Simulation summary

We ran PW91 on a (001)-oriented slab of GaAl₂ (approx. thickness: 9 Å, orientation: {111} (parent cubic basis)) and found that its density of states within about 0.2 eV of the Fermi level is 0.441 states/eV per atom.
We ran DFT-PBEsol on ordered PtSi₀.₅Ge₀.₅ (Pmc2₁) and found that its mean distance from Ge to its 8 nearest neighbours is 2.655 Å.
When TiTaVSi₆ (P2) is calculated with PET-MAD-S 1.6 (machine-learned potential), the volume is 13.5 Å³/atom.
We ran DFT-PBE on Fe_Bi⁰ (site 1 of 2) in ScBi₂FeO₆ (R3) (supercell of 30 atoms) and found that its mean outward shift of the defect site's first shell of neighbours is -0.168 Å and its largest shift of a host atom is 0.274 Å.
When the (11-20) face of ordered Cd₀.₅Zn₀.₅Te (R3m) (4.5 Å slab) is calculated with DFT-PBE, the surface energy is 0.16 J/m2.
We ran PBE+D3 on a 2D form of berndtite (SnS₂) (P-3m1) (3 ML) and found that its cleavage energy is 0.34 J/m2.
As measured, PbSeO3 (P21/m) has a volume of 16.00 Å³/atom (diffraction). We ran rev-vdW-DF2 on molybdomenite (PbSeO₃) and found that its volume is 15.9 Å³/atom.
When SnGeCSiO₈ (Imm2) is calculated with DFT-PBEsol, the volume is 11.7 Å³/atom.
When the (001) surface of PdSi (P213) (9.7 Å film) is calculated with MACE-MPA-0 (machine-learned potential), the surface energy is 0.74 J/m2.
We ran DFT (LDA) on the (001) face of high-temperature BaGeO₃ (19.3 Å slab) and found that its ionization energy is 5.49 eV.
We ran DFT-PBE on Hᵢ⁰ in hcp Os (36-atom host supercell, chemical potentials taken from the elemental phases) and found that its defect formation energy is 0.85 eV.
When Sb_Si in Mg₂SnSiN₄ (I-4) (1 out of 4) is calculated with DFT-PBE, the lattice constant a is 4.787 Å, the lattice constant c is 9.093 Å, the mean distance from the doped site to its 4 nearest neighbours is 2.045 Å and the change in volume per atom is 4.418 %.
When the (010) surface of Ta2O5 (Cmmm) (6.5 Å film) is calculated with vdW-DF-cx, the surface energy is 0.96 J/m2.
We ran revPBE on BaSrHfTiO₆ (Pmm2) (remark: doubtful: it includes the strain energy of another functional's geometry) and found that its energy of mixing from BaSrTi2O6 and BaSrHf2O6 in the Cm structure is 2.479 meV/atom.
When the (11-20) face of GaAlO₃ (R3c) (4.9 Å slab) is calculated with DFT (LDA) (remark: doubtful: it includes the strain energy of another functional's geometry), the surface energy is 2.13 J/m2.
We ran DFT-PBEsol on In₂Al₂SbAs₃ (R3m) and found that its lattice constant a is 4.250 Å and its lattice constant c is 41.62 Å.
We ran PBE+D3(BJ) on the (100) surface of Mg2Ge3O8 (C2/m) (9.7 Å film) and found that its electron affinity is 2.30 eV.
When the (0001) surface of α-quartz GeO2 (P3121) (11.2 Å film) is calculated with DFT-PBE (remark: doubtful: it includes the strain energy of another functional's geometry), the surface energy is 1.05 J/m2.
When the (11-20) surface of SiPb (P63mc) (4.4 Å film) is calculated with DFT (LDA) (remark: doubtful: it includes the strain energy of another functional's geometry), the surface energy is 0.61 J/m2.
We ran DFT-PBE on the (010) face of WMo₂ (Fmmm) (6.7 Å slab) and found that its work function is 4.75 eV.
When Se_Br in LiBr (I4/mmm) (biaxial ε_∥ = +2% on (001), doping level 1/16) is calculated with revPBE, the net spin moment of the cell is 1 μB and the largest spin moment on one atom is 0.683 μB.
We ran rSCAN on the (11-20) face of ordered ZnS₀.₅Te₀.₅ (P3m1) (8.1 Å slab) (remark: doubtful: it includes the strain energy of another functional's geometry) and found that its surface energy is 0.19 J/m2.
We ran SevenNet-l3i5 (machine-learned potential) on the (11-20) face of Mg₂Sn₂As₃ (R3m) (4.1 Å slab) and found that its surface energy is 0.25 J/m2.
When Sb_Al⁰ (site 4 of 6) in Al₆PAs₂Sb₃ (P3m1) (supercell of 48 atoms) is calculated with DFT-PBEsol, the mean outward shift of the defect site's first shell of neighbours is 0.219 Å and the largest shift of a host atom is 0.252 Å.
In the lab, CdTeMoO6 (P-421m) shows a = 5.286 Å (tetragonal) and a density of 5.682 g/cm³ (tetragonal, X-ray density from lattice parameters). We ran PBE+D3(BJ) on CdTeMoO₆ (P-42₁m) and found that its lattice constant a is 5.297 Å, its lattice constant c is 9.077 Å, its density is 5.632 g/cm³, its mean distance to the nearest neighbour is 1.878 Å and its mean spacing of the layers is 9.077 Å.
When Mg₃Cd₂BeZn₂S₈ (Cmm2) is calculated with DFT-r2SCAN, the mean distance from Be to its 4 nearest neighbours is 2.153 Å.
Experiment gives bulk InN (P63mc) a band gap of 0.7 eV (approximate). When the (11-20) face of InN (5.4 Å slab) is calculated with PBEsol+D3, the calculated band gap is 0.37 eV.
When a 2D form of MoW₃S₄Te₄ is calculated with DFT-r2SCAN (remark: doubtful), the electron affinity is 4.68 eV.
We ran SevenNet-0 (machine-learned potential) on AuCuSn₂ (P-3m1) and found that its bulk modulus is 75 GPa.
When As_Se (site 6 of 6) in SnPt₃S₂Se₆ (P3m1) (1 out of 24) is calculated with DFT-r2SCAN (remark: doubtful: it includes the strain energy of another functional's geometry), the substitution energy is 0.54 eV.
We ran HSE06@PBE on WSeTe (P-3m1) and found that its calculated band gap is 0.95 eV.
We ran PW91 on Sb_Te in a sheet of MoTe₂ (doped with 7.14% antimony) (remark: doubtful: the moment doesn't fit the electron count, so bands are partly filled on this k-mesh) and found that its net spin moment of the cell is 0.555 μB and its largest spin moment on one atom is 0.076 μB.